With r2SCAN meta-GGA, we obtain for a neutral N-site vacancy (V_N) in CaLiN (No. 62) (under nitrogen-rich conditions) a formation energy E_f of 3.5 eV.

With r2SCAN+D4, we obtain for the (0 0 1) surface plane of I-phase copper(I) tetrathiomolybdate an ionization energy of 5.9 eV.

Calculations on InZrCu₂ (No. 225) with r2SCAN meta-GGA yield a cell volume per atom of 16 Å³/atom. In the lab, it shows a volume of 16.15 Å³/atom (diffraction).

With HSE06 hybrid DFT, we obtain for LiVO₃ (lithium metavanadate) (No. 14) a calculated VBM–CBM gap of 4.7 eV. As measured, LiVO3 (C2/c) has a band gap of 3.1 eV (powder, 295 K, diffuse reflectance).

Calculations on Cd₂HgMgS₄ (No. 121) with an optimally tuned hybrid with spin-orbit coupling yield a calculated VBM–CBM gap of 2.8 eV.

With r2SCAN+U, we obtain for Fe₂GeO₄ (iron orthogermanate) (No. 62) a modulus of rigidity of 34 GPa and a Young's modulus of elasticity of 94 GPa.

Calculations on Zn₃Ni₂Ge (No. 227) with r2SCAN meta-GGA yield a compression modulus of 141 GPa.

With RPBE, we obtain for the (2 0 1̄) surface plane of IrTe₂ (iridium ditelluride) (No. 12) a RPBE Ead(OOH) of 3.876 eV.

Calculations on La5PSe4 (I4/mmm) with r2SCAN+rVV10 yield a cell volume per atom of 28 Å³/atom.

Calculations on Cl at an interstitial site (Clᵢ) in GdCaO₂ (No. 166) with r2SCAN meta-GGA yield a change in total cell magnetisation on addition of one chlorine atom of 0.27 Bohr magnetons.

Calculations on SrO₃ (No. 41) with r2SCAN meta-GGA yield a net magnetic moment μ of 0.0 μ_B/atom.

Calculations on Na3CuI4 (Pmn21) with HSE06 hybrid DFT yield a calculated VBM–CBM gap of 3.8 eV.

With HSE06 hybrid DFT, we obtain for InPtLa (No. 189) a calculated VBM–CBM gap of 0.0 eV. When it is measured, the band gap is 0 eV (a metal, no gap).

Calculations on the (110) surface of HgBeTe2 (I-42d) with r2SCAN+rVV10 yield a semi-local DFT electron affinity (EA) of 3.80 eV and an ionisation potential from a semi-local functional of 5.19 eV.

With r2SCAN meta-GGA, we obtain for Cu₈Ge (No. 139) a compression modulus of 156 GPa.

Calculations on Al₅Co₆Nb (No. 65) with r2SCAN meta-GGA yield a minimum swap energy ΔE_swap over pairs of unlike atoms of 0.14 eV.

Calculations on Mo₆RbSe₇ (No. 148) with r2SCAN meta-GGA yield a net magnetic moment μ of 0.0 μ_B/atom.

Calculations on Mg₇SiN₆ (No. 72) with r2SCAN (on a learned potential's structures, which DFT didn't relax again where its forces were small, with any size correction from that potential's own relaxations) yield a diffusion barrier of interstitial copper along the most favourable path of 0.919 eV.

With r2SCAN meta-GGA, we obtain for GaNiTa₄ (No. 124) a net magnetic moment μ of 0.0 μ_B/atom.

With r2SCAN meta-GGA, we obtain for In₂La (No. 74) a formation energy from the elements of -0.7 eV per atom.

Calculations on the (1 1 2) surface plane of FeRe₂Si (No. 44) with r2SCAN meta-GGA yield a r2SCAN molecular adsorption energy of NH₃ of -1.02 eV.

Calculations on the (101̄4) surface plane of Sc₂AsTe (No. 166) with r2SCAN+rVV10 yield a surface energy γ of 0.7 J m⁻².

Calculations on Li2Ga7 (C2/m) with r2SCAN+rVV10 (remark: with most of the surface rearranged) yield a degree of elongation of the equilibrium particle shape of 1.03, a flatness of the Wulff polyhedron of 1.092, a Wulff area fraction of the main facet family of 13 %, a surface energy weighted by Wulff facet area fractions of 1.00 J m⁻², a nanoparticle formation energy (size 5 nm) of -0.074 eV per atom and a Wadell sphericity of the Wulff polyhedron of 0.96.

With the study of adsorption in HSE06 (starting from r2SCAN's structures), we obtain for the (101̄0) surface plane of 2H-barium nickelate (No. 194) an adsorption energy E_ads of H₂O calculated with the HSE06 hybrid functional of -0.84 eV, an adsorption energy E_ads of NH₃ calculated with the HSE06 hybrid functional of -0.51 eV and a HSE06 adsorption energy difference (H₂O minus NH₃) of -0.33 eV.